{"formula": "La6As3P", "sg": "Cm", "case": "+0.5% uniaxial strain along [100]", "xc": "AM05", "density of states within about 0.2 eV of the Fermi energy [states/eV per atom]": 0.881}
{"formula": "orthorhombic InBPSb", "sg": "Pmm2, orthorhombic", "xc": "r2SCAN", "formation enthalpy [eV/atom]": 0.0}
{"formula": "CuSiS3", "sg": "Pmma", "xc": "rVV10", "density of states within about 0.4 eV of the Fermi energy [states/eV per atom]": 0.377, "shear modulus (VRH average) [GPa]": 12.99, "Hill Young's modulus EH [GPa]": 34.26, "highest Γ-point phonon frequency of the simulation cell [cm^-1]": 512.8, "Voigt-Reuss-Hill Poisson ratio ν_VRH": 0.319}
{"formula": "Z-phase TaCrN", "sg": "P4/nmm", "xc": "OFR2", "density of states within about 0.2 eV of the Fermi energy [states/eV per atom]": 0.354}
{"formula": "rhombohedral NaSrTeI", "sg": "R3m, rhombohedral", "xc": "PET-OMAD-S (machine-learned potential)", "wavenumber of the lowest-lying optical phonon at the Brillouin zone centre (negative if imaginary) [cm^-1]": 55.73, "isotropic average of the lattice thermal conductivity tensor at 300 K [W/mK]": 0.702, "κL perpendicular to c at 300 K [W/mK]": 0.828, "lattice thermal conductivity κL along c at 300 K [W/mK]": 0.449, "orientation-averaged phonon thermal conductivity at 300 K for isotopically pure material [W/mK]": 0.702}
{"formula": "1T-NbSe2", "sg": "P-3m1", "case": "at 4 GPa", "xc": "HSE06+D3(BJ)", "remark": "without LO-TO splitting", "highest-frequency Γ mode without LO–TO splitting [cm^-1]": 346}
{"formula": "YHfPdCu", "sg": "F-43m", "xc": "PBEsol", "formation enthalpy [eV/atom]": -0.4}
{"formula": "trigonal CsKTiF6", "sg": "P312, trigonal", "case": "constrained to the CsKZrF6 lattice", "xc": "r²SCAN+D3(BJ)", "remark": "without LO-TO splitting", "highest-frequency Γ mode without LO–TO splitting [cm^-1]": 583}
{"formula": "trigonal Na2SrS2", "sg": "P-3m1, trigonal", "case": "constrained to the Na2BaS2 lattice", "xc": "HSE06", "calculated VBM–CBM gap [eV]": 3.6}
{"formula": "hexagonal LaScNi4In2", "sg": "P-6m2, hexagonal", "xc": "PBEsol", "ρ(300 K) [μΩ cm]": 26}
{"formula": "tetragonal AgNbMoAl", "sg": "P4mm, tetragonal", "xc": "MACE-MPA-0 (machine-learned potential)", "shear modulus (VRH average) [GPa]": 44.25, "Hill Young's modulus EH [GPa]": 116.7, "elastic constant C11 [GPa]": 164.5, "elastic constant C12 [GPa]": 105.9, "elastic constant C13 [GPa]": 72.07, "elastic constant C33 [GPa]": 144.6}
{"formula": "tetragonal Li2BeSnSe4", "sg": "I-4, tetragonal", "xc": "SCAN0", "calculated VBM–CBM gap [eV]": 3.7}
{"formula": "orthorhombic Hf3Co6Al2In", "sg": "Immm, orthorhombic", "xc": "PBEsol", "calculated VBM–CBM gap [eV]": 0.0}
{"formula": "rhombohedral KClF6", "sg": "R-3, rhombohedral", "case": "uniaxial strain ε = +1.5% along [11-20]", "xc": "r²SCAN+D3(BJ)", "εs": 11}
{"formula": "hexagonal CaNi3Zn2", "sg": "P6/mmm, hexagonal", "xc": "PET-OMat-S (machine-learned potential)", "mean atomic volume [Å³ per atom]": 15}
{"formula": "orthorhombic aluminum tetraoxycarbide", "sg": "Cmc2_1, orthorhombic", "case": "uniaxial strain ε = +2% along [010]", "xc": "PBEsol", "mean atomic volume [Å³ per atom]": 13, "measured": "unstrained Al4CO4 (Cmc21): volume = 12.46 Å³/atom (diffraction)"}
{"formula": "Zn2OS", "sg": "I-42d", "case": "-1.2% biaxial strain in the (100) plane", "xc": "BEEF-vdW", "calculated VBM–CBM gap [eV]": 1.2, "measured": "ZnO0.5S0.5 (alloy): band gap = 2.6 eV (films by pulsed laser deposition and ALD)"}
{"formula": "B6Sb5P", "sg": "P31m", "case": "+1.5% shear strain between [11-20] and [0001]", "xc": "PET-OMAD-S (machine-learned potential)", "elastic strain energy [meV/atom]": 0.705, "σ_shear [GPa]": 0.977}
{"formula": "monoclinic MgCd2AsClI2", "sg": "Pm, monoclinic", "xc": "LDA", "electron effective mass [m₀]": 0.18}
{"formula": "orthorhombic ordered BaMg0.5Cd1.5Ge2", "sg": "C222, orthorhombic", "case": "+1% (001) biaxial strain, out-of-plane dimension fixed", "xc": "r2SCAN", "remark": "without LO-TO splitting", "highest-frequency Γ mode without LO–TO splitting [cm^-1]": 232}
{"formula": "orthorhombic BaGa2S2Te2", "sg": "Cccm, orthorhombic", "xc": "PET-MAD-S 1.6 (machine-learned potential)", "formation enthalpy [eV/atom]": -1.2}
{"formula": "orthorhombic Cs2PbClI3Br2", "sg": "Fmm2, orthorhombic", "xc": "r2SCAN", "formation enthalpy [eV/atom]": -1.3}
{"formula": "monoclinic InAlTe3", "sg": "Cc, monoclinic", "xc": "r2SCAN", "calculated VBM–CBM gap [eV]": 1.2}
{"formula": "Sn3Si4Ge2C3", "sg": "Cm", "xc": "LDA", "formation enthalpy [eV/atom]": 0.5}